Computed values

Crystal	Space group	System	Functional	Remark	top zone-centre optical mode [cm^-1]	measured
indium oxychloride (InOCl)	-	two-dimensional crystal	PBE	without LO-TO splitting	588	-
cobalt tetraphosphide (CoP4)	Immm	-	PBE	without LO-TO splitting	367	-
InB3Al2N6	P3m1	-	SevenNet-0 (machine-learned potential)	without LO-TO splitting	1211	-
cubic BaZrO3	Pm-3m	-	LDA	without LO-TO splitting	524	highest zone-centre phonon = 516 cm⁻¹ (cubic perovskite, single crystal, infrared reflectivity with Kramers-Kronig analysis)
CdI2-type hafnium diselenide	-	under +3% shear between [11-20] and [0001]	PBE+D3(BJ)	without LO-TO splitting	219	-
IrRhNiAl3	P3m1	-	MACE-MPA-0 (machine-learned potential)	without LO-TO splitting	316	-
GeZrO4	P-4m2	-	PBE+U	without LO-TO splitting	675	GeZrO4 (I41/a): highest zone-centre phonon = 802 cm⁻¹ (powder, Raman spectroscopy)
ThSbS	P4/nmm	-	SevenNet-0 (machine-learned potential)	without LO-TO splitting	252	-
ordered Sn0.125Ge0.125Si0.75	R3m	pressure: 2 GPa	GFN1-xTB (tight binding)	without LO-TO splitting	473	-
AuAgO8Br2	R3m	-	MACE-MPA-0+D3(BJ) (machine-learned potential)	without LO-TO splitting	790	-
HfO2	P42/nmc	-	PET-OMAD-S (machine-learned potential)	without LO-TO splitting	655	HfO2 (P21/c): highest zone-centre phonon = 773 cm⁻¹ (Raman scattering)
trigonal tellurium	P3_121	-	LDA	without LO-TO splitting	124	highest zone-centre phonon = 142 cm⁻¹ (crystalline tellurium, Raman scattering)
Be2Zn2S3Se	P3m1	-	PBE	without LO-TO splitting	590	-
Pb3Sn	C2/m	-	PET-OMAD-S (machine-learned potential)	doubtful; without LO-TO splitting	85	-
antifluorite Mg2Sn	Fm-3m	-	PET-OMAD-S (machine-learned potential)	without LO-TO splitting	211	highest zone-centre phonon = 221 cm⁻¹ (antifluorite, ceramic, 300 K, Raman spectroscopy)
CdBeSSe	P3m1	-	RPBE	doubtful; without LO-TO splitting	669	-
Sc2GaAl3N6	Cm	-	MACE-MPA-0+D3(BJ) (machine-learned potential)	without LO-TO splitting	738	-
LaSc2BiO6	R3	-	r²SCAN+D3(BJ)-ATM	without LO-TO splitting	686	-
ZnSnCl6	R-3	-	PBE	without LO-TO splitting	288	-
Zr2Cd	I4/mmm	-	PBE	without LO-TO splitting	178	-
FeSe	-	sheet	PBE	doubtful; without LO-TO splitting	328	-
Pb4C3Ge	Amm2	-	PET-MAD-S 1.6 (machine-learned potential)	without LO-TO splitting	462	-
alpha-LiAlO2	R-3m	+2% biaxial strain in the (0001) plane, other dimensions held	PBE	without LO-TO splitting	678	-
GeSi5	I-4m2	pressure: 4 GPa	AM05	without LO-TO splitting	526	-
Na4H3F	P4/mmm	under +1.5% shear between [110] and [001]	SevenNet-l3i5 (machine-learned potential)	without LO-TO splitting	940	-
PbSb	Fm-3m	-	PET-OMat-S (machine-learned potential)	without LO-TO splitting	64	-
BeZnO2	P3m1	(0001) biaxial strain, ε = -1.5%	PBE	without LO-TO splitting	826	-
Cd7MgSe8	P3m1	-	PET-OMat-S (machine-learned potential)	without LO-TO splitting	282	-
Tl2Cd2CuO6	I4/mmm	-	SevenNet-l3i5 (machine-learned potential)	without LO-TO splitting	806	-
Ga2PAs	P3m1	-3% biaxial strain in the (10-10) plane, other dimensions held	PET-OMat-S (machine-learned potential)	without LO-TO splitting	363	-
ordered Sn0.25Ge0.75Se2	P-4	-	PET-MAD-S 1.6 (machine-learned potential)	without LO-TO splitting	298	-
ordered Si0.5Ge0.5	R-3m	(10-10) biaxial strain, ε = +3%	GFN1-xTB (tight binding)	without LO-TO splitting	413	Si0.5Ge0.5 (diamond-type random alloy, Fd-3m): highest zone-centre phonon = 490 cm⁻¹ (film, 300 K, Raman scattering)